SiTe (silicon monotelluride) (Cmc21, no. 36)
functional: r²SCAN+rVV10
Si rms displacement from equilibrium along a, ⟨u_a²⟩^(1/2), at 298 K: 0.101 Å
u_rms(Si) along b at 298 K: 0.120 Å
Si c-axis RMS displacement at 298 K: 0.109 Å
Te rms displacement from equilibrium along a, ⟨u_a²⟩^(1/2), at 298 K: 0.103 Å
u_rms(Te) along b at 298 K: 0.122 Å
Te c-axis RMS displacement at 298 K: 0.140 Å

TbS (Fm-3m)
functional: DFT-r2SCAN
average Tb vibrational frequency ω_av: 96 cm-1
average S vibrational frequency ω_av: 271 cm-1

yttrium zirconium oxide (YZrO3) (C2, no. 5)
functional: DFT-r2SCAN
average on-site IFC (Y): 244 N/m
average on-site IFC (Zr): 267 N/m
average on-site IFC (O): 172 N/m

CaZrO3 (R3c), at 300 K
functional: DFT-r2SCAN
lattice thermal conductivity along the a axis: 8.9 W m⁻¹ K⁻¹
κ_L along b: 8.9 W m⁻¹ K⁻¹
lattice part of the thermal conductivity along c: 8.4 W m⁻¹ K⁻¹
experiment: CaZrO3 (Pnma): thermal conductivity 4.6 W/(m K) (commercial dielectric ceramic grade)

ZnC4N6 (Zn(dca)2) (Pnma, no. 62)
functional: r²SCAN+rVV10
formation energy from the elements: 0.22 eV per atom

CaSO4 (P6222)
functional: DFT-r2SCAN
average volume per atom: 14.8 Å³ per atom
experiment: volume 14.73 Å³/atom (diffraction)

BaZnO2 (barium zinc oxide) (P3121, no. 152), electron transport
functional: HSE06 + SOC
900 K Seebeck coefficient when doped to 1e+18 carriers per cubic centimeter: -516 uV/K
900 K Seebeck coefficient when doped to 1e+19 carriers per cubic centimeter: -320 uV/K
900 K Seebeck coefficient when doped to 1e+20 carriers per cubic centimeter: -141 uV/K

barium tin antimonide (Ba2SnSb2) (Cmc21, no. 36)
functional: r²SCAN+rVV10 and r²SCAN
stiffness coefficient c44: 13.7 GPa
stiffness coefficient c55: 17.4 GPa
stiffness coefficient c66: 16.8 GPa

strontium iron hydride (Sr2FeH6) (Fm-3m, no. 225), free holes
functional: r²SCAN + SOC
remark: The undoped crystal's own electrons and holes change the coefficient by 10 μV/K or more up to 10¹⁸ per cm³ at 900 K, and the second set's often at heavier doping and lower temperature too. Those values hang on the gap, and on giving electrons and holes the same relaxation time. r2SCAN usually makes a gap too narrow. HSE06 gives these bands a gap of 3.68 eV; The holes are so heavy that they may hop rather than move in bands, which the calculation assumes
900 K Seebeck coefficient when doped to 1e+18 carriers per cubic centimeter: 942 uV/K
900 K Seebeck coefficient when doped to 1e+19 carriers per cubic centimeter: 789 uV/K
900 K Seebeck coefficient when doped to 1e+20 carriers per cubic centimeter: 590 uV/K
900 K Seebeck coefficient when doped to 1e+21 carriers per cubic centimeter: 392 uV/K

Sr6Co(CN2)2N3 (P21212, no. 18)
functional: DFT-r2SCAN
Sr root mean square displacement (1D RMSD) at 298 K: 0.093 Å
Co root mean square displacement (1D RMSD) at 298 K: 0.084 Å
C root mean square displacement (1D RMSD) at 298 K: 0.102 Å
N root mean square displacement (1D RMSD) at 298 K: 0.113 Å

Cu2HgSiTe3S (Cm, no. 8), T/K = 300
functional: r²SCAN+rVV10
third- to second-order force ratio F_3/F_2 in percent at classical thermal displacements: 23
4ph percentage of the scattering rate of heat-carrying modes: 28
off-diagonal contribution to lattice thermal conductivity in percent: 6

CuAlTeS (I212121, no. 24), electron transport
functional: r²SCAN + SOC
900 K Seebeck coefficient when doped to 1e+18 carriers per cubic centimeter: -469 uV/K
900 K Seebeck coefficient when doped to 1e+19 carriers per cubic centimeter: -278 uV/K
900 K Seebeck coefficient when doped to 1e+20 carriers per cubic centimeter: -119 uV/K

magnesium manganese fluoride (Mg2MnF6) (P-31m, no. 162)
functional: r²SCAN+U
highest lattice vibrational frequency: 585 cm-1
ω_LO,max at Γ: 585 cm-1
arithmetic mean of the phonon frequencies: 302 cm-1
θ_D (from mean phonon frequency): 579 K
largest frequency gap in the phonon band structure: 0 cm-1
vibrational energy at 0 K: 56.1 meV atom⁻¹

chalcopyrite ZnGeSb2 (I-42d, no. 122), electron transport
functional: r²SCAN + SOC
remark: The undoped crystal's own electrons and holes change the coefficient by 10 μV/K or more up to 10¹⁸ per cm³ at 300 K, up to 10¹⁹ at 600 K and up to 10²⁰ at 900 K, and the second set's often at heavier doping and lower temperature too. Those values hang on the gap, and on giving electrons and holes the same relaxation time. r2SCAN usually makes a gap too narrow. HSE06 gives these bands a gap of 0.47 eV
maximum S²σ/τ at 300 K: 13 ×10¹⁰ W/(m K² s)
maximum S²σ/τ at 600 K: 45 ×10¹⁰ W/(m K² s)
maximum S²σ/τ at 900 K: 80 ×10¹⁰ W/(m K² s)

phosgenite (lead carbonate chloride)
functional: DFT-HSE06
ε_∞: 4.16
n: 2.04
Δn: 0.015
below-gap reflectance: 0.117
electronic polarizability: 18.2 Å³ per formula unit
experiment: refractive index 2.12 (phosgenite, at 589 nm, mean refractive index), size of the birefringence 0.028 (phosgenite, at 589 nm)

calcium aluminum oxide (Ca11Al14O32) (C2, no. 5)
functional: DFT-r2SCAN
static relative permittivity: 6.1

cesium magnesium hydride (Cs4Mg3H10) (Cmce, no. 64), electron transport
functional: HSE06 + SOC
maximum S²σ/τ at 300 K: 8.2 ×10¹⁰ W/(m K² s)
maximum S²σ/τ at 600 K: 23 ×10¹⁰ W/(m K² s)
maximum S²σ/τ at 900 K: 36 ×10¹⁰ W/(m K² s)

ScTaO4 (scandium orthotantalate) (Pnc2, no. 30)
functional: DFT-r2SCAN
formation energy from the elements: -3.46 eV per atom

calcium ferrite-type magnesium aluminum oxide
functional: DFT-r2SCAN
electron–LO-phonon coupling constant α_e: 2.05
binding energy of the electron polaron: 184 meV
e⁻ polaron eff. mass: 0.58 m_0
effective longitudinal optical phonon frequency: 87 meV

strontium calcium phosphide (Sr2CaP4) (Fdd2, no. 43)
functional: r²SCAN+rVV10
Sr root mean square displacement (1D RMSD) at 298 K: 0.095 Å
Ca root mean square displacement (1D RMSD) at 298 K: 0.117 Å
P root mean square displacement (1D RMSD) at 298 K: 0.095 Å

ZnInON (Pmc21, no. 26), T/K = 300
functional: DFT-r2SCAN
median free path of the heat carriers: 130 nm
thermal-conductivity-weighted median phonon group velocity: 2.5 km/s
median heat-carrier lifetime: 46 ps

LuHCl (R-3m, no. 166)
functional: r²SCAN + SOC
remark: The undoped crystal's own electrons and holes change the coefficient by 10 μV/K or more up to 10²⁰ per cm³ at 300 K, up to 10²⁰ at 600 K and up to 10²⁰ at 900 K, and the second set's often at heavier doping and lower temperature too. Those values, of which some even have their sign reversed, hang on the overlap, and on giving electrons and holes the same relaxation time. r2SCAN can close a real gap. HSE06 gives these bands no gap
ratio of electrical conductivity to relaxation time at 300 K without doping: 52 ×10¹⁸ per Ω m s
ratio of electrical conductivity to relaxation time at 600 K without doping: 52 ×10¹⁸ per Ω m s
ratio of electrical conductivity to relaxation time at 900 K without doping: 54 ×10¹⁸ per Ω m s

PbAlO(BO3) (Pnma)
functional: DFT-r2SCAN
highest lattice vibrational frequency: 1362 cm-1
ω_LO,max at Γ: 1362 cm-1
arithmetic mean of the phonon frequencies: 496 cm-1
θ_D (from mean phonon frequency): 952 K
largest frequency gap in the phonon band structure: 269 cm-1
vibrational energy at 0 K: 92.3 meV atom⁻¹

scandium carbide (Sc4C3) (I-43d, no. 220)
functional: DFT-r2SCAN
ε_∞: 16.2
ionic contribution to the dielectric constant: 35.8
n: 4.03
Δn: 0.000
below-gap reflectance: 0.363
electronic polarizability: 18.6 Å³ per formula unit